Computed values

Q: What does r2SCAN give for CoMnSmSiC (C2/m)?
A: The mean atomic volume is 14.2 Å³/atom.

Q: What does r2SCAN+rVV10 give for SnHf2O2S4 (P-3m1)?
A: The mean atomic volume is 18.8 Å³/atom.

Task: estimate the r2SCAN result for HfCrN2 (I41/amd).
Answer: mean atomic volume 10.6 Å³/atom

Q: What does HSEsol give for AgCs2I3 (Pnma)?
A: The mean atomic volume is 45.1 Å³/atom.
In the lab, it shows a volume of 45.63 Å³/atom (diffraction).

Task: estimate the HSEsol result for KSbS2 (C2/c).
Answer: mean atomic volume 28.6 Å³/atom

Q: What does r2SCAN give for Cs2CrO4 (Cmcm)?
A: The mean atomic volume is 22.9 Å³/atom.
In experiments on Cs2CrO4 (Pnma), the volume is 20.71 Å³/atom (diffraction).

Q: What does PBE give for KNO3 (I4cm)?
A: The mean atomic volume is 15.3 Å³/atom.
When KNO3 (R3m) is measured, the volume is 15.53 Å³/atom (298 K, diffraction).

Q: What does r2SCAN give for InNiMg7Ce (Immm)?
A: The mean atomic volume is 22.9 Å³/atom.

Q: What does r2SCANh give for CuB6S3 (F4132)?
A: The mean atomic volume is 13.1 Å³/atom.

Task: estimate the r2SCAN+rVV10 result for hexagonal ZnLiSb.
Answer: mean atomic volume 19.9 Å³/atom

Q: What does r2SCAN give for CaFe2S4 (Pmna)?
A: The mean atomic volume is 23.6 Å³/atom.

Task: estimate the PBE result for NaS3 (C2/c).
Answer: mean atomic volume 29.5 Å³/atom

Q: What does r2SCAN give for ZrSrF6 (Fm-3m)?
A: The mean atomic volume is 21.8 Å³/atom.

Q: What does r2SCAN give for TiNi (P31m)?
A: The mean atomic volume is 13.3 Å³/atom.
When TiNi (P21/m) is measured, the volume is 13.70 Å³/atom (diffraction).

Q: What does r2SCAN give for Ti3VAlSiC2 (P3m1)?
A: The mean atomic volume is 12.8 Å³/atom.

Q: What does PBE give for NiTm4Ge3 (Cm)?
A: The mean atomic volume is 21.5 Å³/atom.

Task: estimate the r2SCAN result for Mn4O5 (I4/m).
Answer: mean atomic volume 12.0 Å³/atom

Task: estimate the r2SCAN result for MoCrMnO6 (P42nm).
Answer: mean atomic volume 10.1 Å³/atom

Task: estimate the r2SCAN+U result for VO5As (P1).
Answer: mean atomic volume 12.9 Å³/atom
Measurements on VO5As (P21/c) find a volume of 11.92 Å³/atom (298 K, diffraction).

Task: estimate the HSE06 result for NaBa2Lu5O10 (P21/c).
Answer: mean atomic volume 14.7 Å³/atom

Q: What does r2SCAN give for RuThTe (F-43m)?
A: The mean atomic volume is 24.8 Å³/atom.

Task: estimate the r2SCAN+rVV10 result for NiSe6I2 (P-1).
Answer: mean atomic volume 27.7 Å³/atom

Q: What does PBE give for ZnAuCa2Ge2 (Pmc21)?
A: The mean atomic volume is 22.5 Å³/atom.

Q: What does r2SCAN+rVV10 give for CsAuI2Br (I4/mmm)?
A: The mean atomic volume is 38.1 Å³/atom.